Computed values

* Ir1 P1 S1 (space group Pca21): r²SCAN+rVV10 mean atomic volume 15.1 Å³/atom
* Cu2HgGa (space group P4/nmm), (001) surface: DFT-r2SCAN surface energy γ 0.47 J/m^2
* Ta4NiRuC (space group F-43m): DFT-r2SCAN mean atomic volume 14.5 Å³/atom
* F6 O2 Ta1 V1 (space group Amm2): DFT-HSE06 calculated smallest direct band-gap energy E_g,dir 4.14 eV, calculated SOC-corrected band gap 4.14 eV
* copper(I) perrhenate (space group P-43m), (110) surface: r²SCAN+U+rVV10 valence band maximum below the vacuum level 7.24 eV
* O28 Re1 S4 Sb5 (space group P-1): DFT-r2SCAN ρ 4.79 g/cm3, ΔE vs. competing phases -8 meV atom⁻¹, energy of cohesion 4.28 eV/atom
* Al1 Be1 Cu1 Hg1 Te4 (space group I-4): HSE06 with spin-orbit coupling calculated band gap 1.62 eV
* scandium(III) molybdate (space group P-421m): DFT-HSE06 calculated band gap 4.64 eV
* O2 Pb1 Zr3 (space group P63/mmc): DFT-r2SCAN mean atomic volume 15.9 Å³/atom
* Ag1 Cs1 S1 Te2 Zr1 (space group P21/m), (100) surface: r²SCAN+rVV10 surface energy γ 0.44 J/m^2
* Al2 Ti1 (space group C2/m): DFT-r2SCAN ΔH_f -0.45 eV/atom
* Cs6InGaNb8W8O48 (space group P1): r²SCAN+U mean atomic volume 15.8 Å³/atom
* SrInBS4 (space group I222): HSEsol ΔH_f -1.07 eV/atom
* Cu1 O8 Tm1 W2 (space group P2/c): DFT-HSE06 (remark: 4f moments left out) net spin moment 0.00 μB per atom
* scheelite-type barium tungsten oxide, (101) surface: DFT-r2SCAN surface energy γ 0.55 J/m^2
* Ga1 Hf4 N2 Sn2 (space group P-6m2), (0001) surface: DFT-r2SCAN (remark: on (0001), next to Sn) dissociative adsorption barrier of gas-phase H2 (r2SCAN) 1.09 eV, r²SCAN transition state energy for dissociative chemisorption of H2 1.09 eV, H2 dissociated-state energy with the fragments next to each other (r2SCAN meta-GGA) 0.58 eV
* cesium aluminum tungstate (space group R-3m): DFT-r2SCAN ρ 4.58 g/cm3, ΔE vs. competing phases 63 meV atom⁻¹, energy of cohesion 6.10 eV/atom
* Al1 P1 Se4 Si1 Zn2 (space group I-4): DFT-r2SCAN mean atomic volume 22.6 Å³/atom
* In4 La1 Ni1 (space group Cmcm): DFT-r2SCAN ΔH_f -0.49 eV/atom
* La1 O2 Rb1 (space group R-3m): DFT-r2SCAN mean atomic volume 19.8 Å³/atom; vs experiment: volume 19.82 Å³/atom (diffraction)
* Cd2 Ge1 Te4 (space group P-42m): r²SCAN+rVV10 ΔH_f -0.28 eV/atom
* Ag2 Cu1 Li1 S6 Si2 (space group Pc), phosphorus dopant on a sulfur site (P_S): r²SCAN, against HSE06's band edges acceptor transition level of the dopant relative to the valence-band maximum 1.07 eV, depth of the defect's deepest level from the nearer band edge 1.07 eV
* Ag1 Mg2 Rh1 Sb2 (space group I-42d): r²SCAN+rVV10 bulk elastic modulus 85 GPa
* silver aluminium oxide (space group P63/mmc): DFT-HSE06 calculated band gap 2.84 eV; vs experiment: AgAlO2 (orthorhombic β, Pna21): band gap 2.95 eV
* Ga1 H2 Tc1 Th1 (space group Cmcm): DFT-r2SCAN mean atomic volume 14.0 Å³/atom
* Co3 Fe1 Pt2 (space group Cmmm): DFT-r2SCAN ρ 13.43 g/cm3, ΔE vs. competing phases 65 meV atom⁻¹, energy of cohesion 5.18 eV/atom, total density of states (TDOS) at E_F 0.64 per eV per atom
* Au1 Cu1 Ga2 S4 (space group I-4): DFT-r2SCAN ΔH_f -0.57 eV/atom
* Ni2 Pt1 V2 (space group C2/m): DFT-r2SCAN net spin moment 0.00 μB per atom
* Sc4Sb3Te (space group Cmmm): r²SCAN+rVV10 mean atomic volume 25.1 Å³/atom
* Ga1 Li1 Mo4 O8 (space group F-43m): r²SCAN+U ρ 5.92 g/cm3, ΔE vs. competing phases 28 meV atom⁻¹
* Cr1 Mo2 Nb1 O10 (space group P21/m): the spin-polarised Bethe-Salpeter equation (on G0W0's levels from HSE06) lowest ligand-field (d→d) transition energy in the Bethe-Salpeter approach 1.99 eV
* Li1 Mn2 Pt5 (space group Cmmm): DFT-r2SCAN ΔH_f -0.58 eV/atom